DFT results

## BaMo$_2$WSe$_3$ (P2$_1$/m, No. 11)
vdW-DF-cx results
remark: doubtful: it includes the strain energy of another functional's geometry
energy of formation: -0.81 eV per atom

## Ra2NaAg3Si2S8 (P2)
HSE12s results
calculated band gap: 2.60 eV

## Ba$_2$SrAlO (P4/mmm, No. 123)
r2SCAN+rVV10 results
remark: doubtful: the cell and its end members may not have kept one structure
energy of mixing from Ba3AlO and Sr3AlO in the Pm-3m structure: 8.615 meV/atom

## Zr$_3$Ti$_5$N$_8$ (R-3m, No. 166)
PBEsol results
density of states within about 0.4 eV of the Fermi level: 0.383 states/eV per atom

## Pb2SSe (P4/nmm), (001) surface, 12.3 Å film
HSE03 results
calculated smallest direct gap: 1.441 eV
observed: bulk PbS0.5Se0.5 (alloy, Fm-3m): band gap = 0.33 eV (300 K)

## SiSbSe$_3$ (R-3, No. 148)
HSE06+D3(BJ) results
mean electron mass: 0.16 electron masses

## SrNi$_2$Zn$_3$ (Cmcm, No. 63)
SevenNet-l3i5 (machine-learned potential) results
shear modulus (Hill average): 24.45 GPa
Young's modulus (Hill average): 66.26 GPa
Poisson's ratio (Hill average): 0.355
longitudinal speed of sound in a polycrystal: 4.134 km/s
transverse speed of sound in a polycrystal: 1.960 km/s
elastic Debye temperature: 253.2 K

## Nb2Te (C2/m), I substituting for Te (site 2 of 2), 1 in 12
HSE06 results
density of states within about 0.4 eV of the Fermi level: 0.452 states/eV per atom

## SnGe$_2$Si$_3$N$_8$ (Imm2, No. 44), C-on-N substitution (next to 2 Ge and 2 Si), 1 in every 16 substituted
MS2 results
calculated widest gap near the Fermi level: 1.698 eV
calculated gap between filled and empty levels: 0.000 eV

## MoIr2Co (Ama2)
r²SCAN results
volume: 13.5 Å³ per atom

## BaGa$_3$Al (I4mm, No. 107), (100) facet, 11.4 Å thin film
WC results
work function: 3.51 eV

## ZrSnO$_4$ (I-4m2, No. 119), (100) facet, 9.9 Å thin film
r2SCAN+D3(BJ)-ATM results
electron affinity: 3.73 eV

## Nb$_5$AsTe$_2$ (Pm, No. 6), well-separated dopants
PBEsol results
density of states within about 0.4 eV of the Fermi level: 0.654 states/eV per atom
interaction energy of the pair (negative for attraction): -1.037 eV

## FeIr$_6$Ga$_5$ (C2/m, No. 12), Ge-on-Ga substitution (site 3 of 3), 1 in every 10 substituted
r²SCAN results
density of states within about 0.4 eV of the Fermi level: 0.542 states/eV per atom
spin polarisation near the Fermi level: -18.99 %
net spin moment of the cell: 8.504 μB
largest spin moment on one atom: 3.354 μB

## Au$_4$Zn (R-3m, No. 166), (0001) facet, 11.4 Å thin film
HSE06 results
density of states within about 0.2 eV of the Fermi level: 0.229 states/eV per atom

## Be2Zn3S3Se2 (R3m), neutral S vacancy (next to 3 Be and 1 Zn), 40-atom cell, from the pure elements
r2SCAN+rVV10 results
remark: doubtful: it includes the strain energy of another functional's geometry
defect formation energy: 4.88 eV

## RuNi$_4$Al$_5$ (C2/m, No. 12), (100) facet, 11.8 Å thin film
PBEsol results
surface energy: 2.14 J/m²

## TiNi$_4$Al$_5$ (P4/mmm, No. 123), Ag-on-Ni substitution (site 2 of 2), 1 in every 16 substituted
r²SCAN results
density of states within about 0.4 eV of the Fermi level: 0.471 states/eV per atom

## KInTe$_2$ (I4/mcm, No. 140)
PBEsol results
shear modulus (Hill average): 11.72 GPa
Young's modulus (Hill average): 29.23 GPa
elastic constant C11: 32.01 GPa
elastic constant C12: 12.40 GPa
elastic constant C13: 8.34 GPa
elastic constant C33: 53.98 GPa

## MgTl2ZnF6 (Fm-3m), Cu substituting for Zn, 1 in 4
r2SCAN+rVV10 results
remark: doubtful: the run may have ended in a false, metastable or unconverged electronic or spin state
calculated widest gap near the Fermi level: 3.647 eV
calculated gap between filled and empty levels: 0.000 eV

## TaNb$_3$O$_8$ (Immm, No. 71), (001) facet, 7.0 Å thin film
r²SCAN results
remark: doubtful: the cell may not be fully relaxed
surface energy: 1.13 J/m²

## HfS$_2$ (hafnium disulfide) (R-3m, No. 166)
rev-vdW-DF2 results
volume: 22.5 Å³ per atom

## SrAg2Al2 (P4/nmm), (110) surface, 8.8 Å film
PBEsol results
work function: 3.71 eV

## SnGe6STe6 (Cm), neutral Te vacancy (site 5 of 6), 42-atom cell
HSE06 results
remark: doubtful
net spin moment of the cell: 0.500 μB
largest spin moment on one atom: 0.056 μB